{"compound": "MnPt7", "space_group": "I4/mmm", "method": "r2SCAN-L", "average volume per atom [Å^3/atom]": 16}
{"compound": "Mo3Mn", "space_group": "Cmmm, #65", "method": "r2SCAN+rVV10", "average volume per atom [Å^3/atom]": 15}
{"compound": "stannite copper manganese tin sulfide", "space_group": "I-42m, #121", "system": "(110) plane strained biaxially by +1.5%", "method": "BEEF-vdW", "average volume per atom [Å^3/atom]": 22}
{"compound": "GaO", "space_group": "I4/mmm", "method": "optB88-vdW", "average volume per atom [Å^3/atom]": 14}
{"compound": "CsBaCl3", "space_group": "P4/mbm, #127", "method": "PET-OMat-S+D3(BJ) (machine-learned potential)", "average volume per atom [Å^3/atom]": 40}
{"compound": "SnPb2SiO8", "space_group": "P2/m", "method": "MACE-MPA-0 (machine-learned potential)", "average volume per atom [Å^3/atom]": 12}
{"compound": "C (carbon)", "space_group": "Fd-3m, #227", "method": "GGA-PBEsol", "average volume per atom [Å^3/atom]": 6, "measured": "volume = 5.67 Å³/atom (323 K, diffraction)"}
{"compound": "Ti2InSi", "space_group": "P4/mmm, #123", "method": "PET-OMat-S (machine-learned potential)", "average volume per atom [Å^3/atom]": 17}
{"compound": "Ti4TaCo3", "space_group": "P4/mmm", "system": "-0.8% uniaxial strain along [110]", "method": "r²SCAN", "average volume per atom [Å^3/atom]": 14}
{"compound": "In2AlSb3", "space_group": "Imm2", "method": "r²SCAN", "average volume per atom [Å^3/atom]": 33}
{"compound": "CoVO3", "space_group": "Cmcm, #63", "method": "PET-OMat-S (machine-learned potential)", "average volume per atom [Å^3/atom]": 15}
{"compound": "BeCdSi2P4", "space_group": "I-4, #82", "method": "LDA", "average volume per atom [Å^3/atom]": 18}
{"compound": "SrMg5As4", "space_group": "P-3m1, #164", "method": "PET-OMAD-S (machine-learned potential)", "average volume per atom [Å^3/atom]": 23}
{"compound": "Sc4Au3Tl", "space_group": "R-3m, #166", "system": "external pressure of 3 GPa", "method": "LDA", "average volume per atom [Å^3/atom]": 19}
{"compound": "MgP2O6", "space_group": "C2/m", "method": "GGA-PBEsol", "average volume per atom [Å^3/atom]": 11}
{"compound": "K2UO4 (potassium uranate)", "space_group": "I4/mmm, #139", "method": "r2SCAN-L", "average volume per atom [Å^3/atom]": 18, "measured": "volume = 17.62 Å³/atom (diffraction)"}
{"compound": "In4GaAs4Sb", "space_group": "R3m, #160", "method": "LDA", "average volume per atom [Å^3/atom]": 28}
{"compound": "hcp cadmium", "system": "-2.25% uniaxial deformation along [11-20]", "method": "r²SCAN", "average volume per atom [Å^3/atom]": 23, "measured": "unstrained Cd (P63/mmc): volume = 21.59 Å³/atom (diffraction)"}
{"compound": "TaNb2MoP4", "space_group": "P3m1, #156", "method": "mBEEF", "average volume per atom [Å^3/atom]": 15}
{"compound": "Sr3Bi2 (tristrontium dibismuthide)", "space_group": "P-3m1, #164", "method": "r²SCAN", "average volume per atom [Å^3/atom]": 41}
{"compound": "Mg2CdTe3", "space_group": "Cmc2_1, #36", "method": "SOGGA11-X", "average volume per atom [Å^3/atom]": 35}
{"compound": "Ba2Zn2BiSbF2", "space_group": "P4mm, #99", "method": "PET-MAD-S 1.6 (machine-learned potential)", "average volume per atom [Å^3/atom]": 25}
{"compound": "Fe2SnSi3", "space_group": "I4mm, #107", "method": "PET-OMat-S (machine-learned potential)", "average volume per atom [Å^3/atom]": 14}
{"compound": "Hg2Zn4S5Se", "space_group": "R3m, #160", "method": "PET-OMat-S (machine-learned potential)", "average volume per atom [Å^3/atom]": 23}